CaCN2 (P63/mmc, hexagonal); r2SCAN+rVV10; bulk modulus B: 78 GPa
CdSiO3 (P-1, triclinic); r2SCAN meta-GGA; shear modulus G: 42 GPa; E: 113 GPa
MgO (P63/mmc, hexagonal); DD-RSH-CAM; calculated energy band gap: 8.3 eV; vs experiment: MgO (phase not stated): band gap 7.8 eV (bulk value, approximate)
GaTi36O18 (P3m1, trigonal); r2SCAN meta-GGA; ρ_calc: 5.17 g/cm^3; E_hull (compound itself excluded from the hull): 23 meV/atom; E_coh: 5.99 eV per atom; total density of states (TDOS) at EF: 0.32 per eV per atom
BeGaVO4 (Pnma, orthorhombic); r2SCAN meta-GGA; shear modulus G: 116 GPa; E: 295 GPa
Y4SbTe4 (I4/m); DFT (PBEsol); mean atomic volume: 31 Å^3/atom
La2Cu2Te3Se (P21, monoclinic); r2SCAN+rVV10; enthalpy of formation: -1.3 eV per atom
Ni6IrCu (Fm-3m, cubic); r2SCAN meta-GGA; magnetic moment per atom: 0.6 Bohr magnetons per atom
CaTa2F12 (R-3); r2SCAN+rVV10; magnetic moment per atom: 0.0 Bohr magnetons per atom
MoRe3C2 (P-6m2, hexagonal); r2SCAN meta-GGA; ρ_calc: 16.08 g/cm^3; E_hull (compound itself excluded from the hull): 4 meV/atom; E_coh: 7.34 eV per atom; total density of states (TDOS) at EF: 0.28 per eV per atom
CsTaO3 (Fd-3m, cubic); r2SCAN+rVV10; enthalpy of formation: -2.8 eV per atom
KNa3Be4Sb4 (P-3m1, trigonal); the study of doping limits (r2SCAN, against HSE06's band edges); lowest Fermi level attainable by p-type doping, referenced to the VBM: -0.63 eV; n-type Fermi-level limit below EC: 0.10 eV
IrInSi3P4 (P1, triclinic); r2SCAN meta-GGA; mean atomic volume: 18 Å^3/atom
Al5AsP4 (Cmc21, orthorhombic), (510) slab; r2SCAN+rVV10; ionization potential (IP): 5.8 eV
VO2F (C2/c, monoclinic); r2SCAN+U+rVV10; bulk modulus B: 34 GPa
Mg4B6O13 (I-43m, cubic); a hybrid's calculation of manganese's light (HSE06 ΔSCF on r2SCAN+U's structure, scaled to measurement); luminescence energy of divalent manganese: 2.28 eV
SrCr3O4 (Pm-3n, cubic); r2SCAN meta-GGA; calculated energy band gap: 1.2 eV
AgIn17Sb6S36 (Pm, monoclinic); HSEsol; magnetic moment per atom: 0.0 Bohr magnetons per atom
RbZr2OTeSe (P4/mmm, tetragonal); r2SCAN+rVV10; γ (most stable face and termination): 0.35 J/m2; work function ϕ of the energetically favoured termination of the easiest-to-form crystal face: 1.31 eV
Mn4SiP3 (Pm, monoclinic); r2SCAN meta-GGA; enthalpy of formation: -0.5 eV per atom
RhPd2As6 (P21/c, monoclinic); r2SCAN meta-GGA; bulk modulus B: 127 GPa
Ti2Si (Fddd, orthorhombic); r2SCAN meta-GGA; mean energy for a set of vacant lattice sites: 3.03 eV
Mg3ZnO4 (Pm-3m); r2SCAN+U, scaled to measurement; photoluminescence (PL) emission energy of divalent manganese from r2SCAN with a Hubbard U correction: 1.74 eV
Ra2MgMoO6 (Fm-3m, cubic); r2SCAN meta-GGA; electronic dielectric permittivity εel (r2SCAN meta-GGA): 4.53